## BaSrIrNiO₆ (F4̄3m)
LDA results
remark: doubtful: the cell isn't fully relaxed
net moment: 0.00 μB per atom

## Fe₅Ru (Cmmm)
r2SCAN results
net moment: 2.42 μB per atom

## CoMnO3 (R-3)
optPBE-vdW results
net moment: 0.00 μB per atom
expt.: saturation moment per atom 0.144 μB (ilmenite, extrapolated to 0 K and infinite field)

## Ir₃WO₈ (Immm)
HSE06 results
net moment: 0.08 μB per atom

## IrAsO4 (I41md)
vdW-DF-cx results
net moment: 0.00 μB per atom

## SrMnGe (P4/nmm), -2% uniaxial strain along [001]
PBEsol results
net moment: 0.73 μB per atom

## Cr₂WRh₉ (P3̄m1)
r2SCAN results
net moment: 0.31 μB per atom

## VPd₂Al (Fm3̄m)
r2SCAN results
remark: not the ground state
net moment: 0.59 μB per atom

## 1T-vanadium ditelluride
r2SCAN+D3(BJ) results
net moment: 0.42 μB per atom

## gamma′-tetracobalt nitride
PBEsol+SOC results
net moment: 1.25 μB per atom

## BaMnSb (P4/nmm)
r2SCAN results
remark: not the ground state
net moment: 1.36 μB per atom

## Ca₂RuZnO₆ (I4/m), with the lattice vectors of Sr₂RuZnO₆
r2SCAN results
net moment: 0.20 μB per atom

## Co₂GaGe (Fm3̄m), biaxial ε∥ = +1.5%, (001) plane
TM results
net moment: 0.33 μB per atom

## Cs₂VI₃F (Immm), +3% [010] uniaxial strain
r2SCAN results
net moment: 0.43 μB per atom

## Li2RuCl6 (R-3)
rVV10 results
net moment: 0.22 μB per atom

## CrTiSi₃C₅ (P3m1)
OFR2 results
net moment: 0.20 μB per atom

## MnFeNiGa (F4̄3m)
PBEsol results
net moment: 1.00 μB per atom
expt.: saturation moment per atom 0.8625 μB (5 K, SQUID magnetometry)

## VAg (P4/nmm), on the lattice of TiAg
revTPSS results
net moment: 0.50 μB per atom

## Ni₂Fe₃ (Immm)
PBEsol results
net moment: 1.74 μB per atom
expt.: Fe0.6Ni0.4 (alloy, Fm-3m): saturation moment per atom 1.8 μB (experimental value quoted from Swartzendruber et al.)

## Gd4O4SeS (C2/m)
r2SCAN results
net moment: 2.80 μB per atom

## Zr₂Cu₃Si (R3̄m)
PBEsol+SOC results
remark: doubtful: a missing or small moment may come from starting with too little spin, or none
net moment: 0.00 μB per atom

## ordered W₀.₅Mo₀.₅Co (Cmmm), with the lattice vectors of TaMoCo₂
LAK results
net moment: 0.93 μB per atom

## Hf2VS2Se4 (P3m1), on the lattice of Hf2ZrS2Se4
r2SCAN+D3(BJ) results
net moment: 0.11 μB per atom

## MnNi7 (Fm-3m), -0.75% biaxial strain in the (001) plane
PBEsol results
net moment: 0.96 μB per atom

## HfCoNiSi₂ (I4̄m2)
PBEsol results
net moment: 0.08 μB per atom

## La₆IrO₁₂ (R3̄)
r2SCANh results
net moment: 0.16 μB per atom

## Mn₃ZnS₂Te₂ (Pm), sheared by +2.4% between the [001] and [010] axes
r2SCAN results
net moment: 0.00 μB per atom

## Ag₂RuBr₆ (R3̄)
optB88-vdW results
net moment: 0.22 μB per atom

## TiVCo2Bi2 (P-4m2)
LDA results
net moment: 0.16 μB per atom

## Fe2BiSbO8 (Immm), +2.4% uniaxial strain along [100]
LDA results
net moment: 0.00 μB per atom

## Ni3PtAu4 (R-3m)
PBEsol results
net moment: 0.14 μB per atom

## CoRh2Ni (I-4m2), on the lattice of CoRh2Pt
LDA results
net moment: 0.79 μB per atom